DFT results

A sheet of As₂Se₃ (#14) (3 layers thick) was studied in LDA, where its electron affinity (EA) equals 4.3 eV.
Within TPSS, the (100) surface of Sc5InN6 (C2/m) (14.3 Å film) is found to have an electron affinity (EA) of 3.0 eV.
The (010) face of Au₂S₃ (gold sulfide) (#43) (7.1 Å thick) was studied in PBEsol, where its electron affinity (EA) equals 4.9 eV.
The (010) surface of Sb4Se3Te3 (C2/m) (8.3 Å film) was studied in HSEsol, where its electron affinity (EA) equals 4.1 eV.
Within SCAN, the (001) anatase-type ZrO₂ surface (13.3 Å thick) is found to have an electron affinity (EA) of 2.5 eV. As measured, ZrO2 (phase not stated) has an electron affinity of 2.5 eV.
the (010) SnGeSb₂Te₅ surface (#8) (12.4 Å thick) was studied in HSE06, where its electron affinity (EA) equals 3.9 eV.
Within PBEsol, the (010) surface of HfZrO4 (Pc) (5.0 Å film) is found to have an electron affinity (EA) of 3.8 eV.
Within optB88-vdW, a sheet of AlN is found to have an electron affinity (EA) of 2.4 eV.
The (010) face of InGaAlAs₃ (indium gallium aluminum arsenide) (#8) (4.2 Å thick) was studied in PBE+D3, where its electron affinity (EA) equals 3.4 eV.
Within PBEsol, a (100) film of MgSiO₃ (thickness ≈ 12 Å, indices referred to the ordered cell, Se substituted for the outermost O) is found to have an electron affinity (EA) of 3.3 eV.
Within PBE, the (100) face of InGaAlN₃ (indium gallium aluminum nitride) (#4) (9.8 Å thick) is found to have an electron affinity (EA) of 4.0 eV.
Within r2SCAN, a sheet of Hf₂ZrSeS₅ is found to have an electron affinity (EA) of 5.1 eV.
A sheet of Hf₃ZrS₄Se₄ (#156) (number of layers: 1) was studied in PBE, where its electron affinity (EA) equals 5.1 eV.
A sheet of HfZrSnSe6 (Cm) (2 layers) was studied in PBE+D3(BJ), where its electron affinity (EA) equals 5.4 eV.
Within PW91, the (112̄0) ZnSnAsSb surface (#160) (10.6 Å thick) is found to have an electron affinity (EA) of 4.4 eV.
Within HSE06, the (112̄0) In₂GaPAs₂ surface (#156) (4.2 Å thick) is found to have an electron affinity (EA) of 3.3 eV.
Within optB86b-vdW, a (111) film of Ag₂O (silver oxide) (with a thickness of about 8 Å) is found to have an electron affinity (EA) of 4.6 eV.
Within PBEsol, the (110) face of HfTiO₄ (hafnium titanium oxide) (#141) (4.8 Å thick) is found to have an electron affinity (EA) of 4.4 eV.
Within HSE06, the (010) PdSeS surface (#14) (5.7 Å thick) is found to have an electron affinity (EA) of 4.5 eV.
Within PBEsol, the (001) B1 CaTe surface (9.4 Å thick) is found to have an electron affinity (EA) of 3.0 eV. Experimentally, CaTe (Fm-3m) has an electron affinity of 3.53 eV (temperature dependence of conductivity and thermionic emission).
Within PBEsol, the (100) rutile TiO₂ surface (#136) (4.6 Å thick) is found to have an electron affinity (EA) of 4.7 eV. When TiO2 (rutile, P42/mnm) is measured, the electron affinity is 3.9 eV (approximate).
Within LDA, a sheet of Bi₂SSeTe (#160) (number of layers: 1) (remark: doubtful) is found to have an electron affinity (EA) of 4.7 eV.
Within PW91, a sheet of Sb2SeTe2 (remark: doubtful) is found to have an electron affinity (EA) of 4.3 eV.
The (100) face of InAlO₃ (indium aluminum oxide) (#12) (12.6 Å thick) was studied in WC, where its electron affinity (EA) equals 4.3 eV.